Q: What does DFT-LDA give for YGaO3 in R3c, No. 161?
A: The heat of formation is -3.0 eV atom⁻¹.

Task: estimate the GGA-PBE result for a Ti-for-Ga substitution in Ga2AlN3 in Immm, No. 71 (site fraction 1/10) (remark: doubtful: the moment doesn't fit the electron count, so bands are partly filled on this k-mesh).
Answer: net spin magnetisation per cell 0.682 Bohr magnetons and largest local magnetic moment (spin contribution) 0.490 Bohr magnetons

Q: What does SevenNet-0 (machine-learned potential) give for Nb8C7N in P-3m1, No. 164?
A: The transverse sound velocity v_t of the polycrystalline aggregate is 3.439 km/s and the θ_D from the mean sound velocity is 512.7 K.

Q: What does GGA-PBE give for Si3GeN4O2 in P1, No. 1?
A: The formation energy referenced to the Cmc21 phases of Si2N2O and Ge2N2O is 2.384 meV per atom.

Q: What does PBE+D3(BJ) give for Bi4Se3S2Te in Cm?
A: The formation energy referenced to the C2/m phases of Bi4Se5Te and Bi4S5Te is 3.795 meV per atom.

Task: estimate the r2SCAN+rVV10 result for the (11-20) face of AlBN2 in P3m1, No. 156 (t_film = 8.6 Å).
Answer: CBM depth below vacuum 2.2 eV

Q: What does rev-vdW-DF2 give for a sheet of ScGeSbTe4 in R3m (1 layer)?
A: The cleavage energy is 0.3 J m-2.

Task: estimate the PET-OMat-S (machine-learned potential) result for Mg2Pt2TiMnO8 in C2/m, No. 12.
Answer: θ_D from the mean sound velocity 357.4 K

Q: What does LAK give for B11 TiAg in P4/nmm?
A: The D(E) averaged from about 0.4 eV below to about 0.4 eV above E_F is 0.467 states/eV per atom.

Q: What does GGA-PBEsol give for a sheet of Janus PtSSe in P3m1 (4 layers) (remark: doubtful)?
A: The WF is 5.6 eV.

Q: What does AM05 give for a neutral vacancy on the N sublattice (next to 4 Ti and 2 Zr) in Zr3Ti5N4 in Amm2, No. 38 (24 atoms per supercell)?
A: The D(E) averaged from about 0.4 eV below to about 0.4 eV above E_F is 0.639 states/eV per atom.

Task: estimate the GGA-PBEsol result for the (11-20) face of TiWN in P3m1, No. 156 (t_film = 7.5 Å).
Answer: computed E_gap 0.0 eV

Task: estimate the r2SCAN+rVV10 result for a freestanding sheet of SnSiS2Te2 in Pm, No. 6 (2-layer slab) (remark: doubtful).
Answer: WF 5.3 eV

Q: What does GGA-PBEsol give for SnGeS4 in I-4, No. 82?
A: The unit-cell edge length a is 5.694 Å and the length of lattice vector c is 9.410 Å.

Q: What does PBE+rVV10L give for WMoN2 in P3m1, No. 156?
A: The D(E) averaged from about 0.4 eV below to about 0.4 eV above E_F is 0.398 states/eV per atom.

Task: estimate the MEAM (force field) result for the (001) face of Co (cobalt) in Fd-3m, No. 227 (t_film = 7.6 Å).
Answer: surface energy 2.1 J m-2
When Co (phase not stated) is measured, the mean surface energy is 1.95 J/m² (at melting point).

Q: What does MS2 give for fcc zirconium?
A: The D(E) averaged from about 0.2 eV below to about 0.2 eV above E_F is 1.477 states/eV per atom and the mean Fermi velocity ⟨v_F⟩ is 4.756 10⁵ m/s.

Task: estimate the r2SCAN meta-GGA result for a neutral vacancy on the Hf sublattice in o-hafnia in Pca21, No. 29 (24 atoms per supercell) (remark: doubtful).
Answer: net spin magnetisation per cell 4 Bohr magnetons and largest local magnetic moment (spin contribution) 0.860 Bohr magnetons

Q: What does GGA-PBEsol give for Ru3IrO8 in P2/m, No. 10?
A: The D(E) averaged from about 0.4 eV below to about 0.4 eV above E_F is 0.581 states/eV per atom.

Q: What does optB88-vdW give for a neutral vacancy on the N sublattice (next to 3 Nb and 3 Ta) in TiTaNb2N4 in P3m1, No. 156 (32-atom simulation cell, with respect to the elemental phases) (remark: doubtful: it includes the strain energy of another functional's geometry)?
A: The defect formation enthalpy ΔH_f is 4.7 eV.

Q: What does GGA-PBEsol give for the (100) face of ZrCuSiP in P4/nmm, No. 129 (t_film = 5.3 Å)?
A: The surface energy is 2.1 J m-2.

Task: estimate the AM05 result for O3-type sodium chromium disulfide.
Answer: largest local magnetic moment (spin contribution) 3.091 Bohr magnetons
Experimentally, it has an ordered moment of 3 μB (O3-type layered, rhombohedral, for Cr, quoted experimental value).

Task: estimate the DFT-LDA result for Zr6CN5 in C2/m.
Answer: heat of formation -2.0 eV atom⁻¹

Task: estimate the r2SCAN meta-GGA result for L12 Au3Ag.
Answer: D(E) averaged from about 0.4 eV below to about 0.4 eV above E_F 0.273 states/eV per atom